Calculated properties

At the PBEsol level, Mg3BN3 [P4/mmm, No. 123] shows a Hill shear modulus of 50.80 GPa, a modulus of elasticity (Hill average) of 133.4 GPa, a C11 of 277.3 GPa, a C12 of 21.83 GPa and a C13 of 51.57 GPa. According to r2SCAN, Ga3Al2AsP4 [Imm2, No. 44] has a formation energy per atom of -0.59 eV atom⁻¹. At the CHGNet 0.3.0+D3(BJ) (machine-learned potential) level, CuSeO3 [P-1] (at 8 GPa) (remark: not the ground state) shows a min. optical phonon freq. at Γ (imag. as negative) of 67.25 cm-1. According to r2SCAN, beta-HfMo2O8 [C2/c, No. 15] (+2% (001) biaxial strain, out-of-plane dimension fixed) has a theoretical E_gap of 3.24 eV. At the PBEsol level, RhPd [P-6m2] shows a near-Fermi-level density of states (DOS, window half-width ≈ 0.2 eV) of 2.070 states/eV per atom, an average band velocity magnitude at E_F of 2.616 10⁵ m/s, a Drude ħω_p (rms average over x, y and z) of 6.281 eV, a free-carrier plasma energy in the ab plane of 6.217 eV, a bare c-axis plasma frequency ω_p,c of 6.407 eV and a direction-averaged resistivity scaling figure of merit (ρ_0λ) of 4.850 10⁻¹⁶ Ω m². According to HSE06+BSE, CaSc2SnO6 [R3, No. 146] has a BSE refractive index at 589 nm of 2.122. At the LDA level, PtTe2 [P-3m1, No. 164] (uniaxial strain ∥ [11-20]: +1%, transverse dimensions constant) shows a near-Fermi-level density of states (DOS, window half-width ≈ 0.2 eV) of 0.425 states/eV per atom, an average band velocity magnitude at E_F of 5.972 10⁵ m/s, an E_strain of 1.181 meV atom⁻¹ and a uniaxial stress (tension positive) of 1.560 GPa. At the r2SCAN+D3(BJ) level, 2H-NbSe2 ((0001) biaxial strain, ε = +3%) shows a volume of 23.3 Å³ per atom. Experimentally, unstrained NbSe2 (P63/mmc) has a volume of 21.44 Å³/atom (diffraction).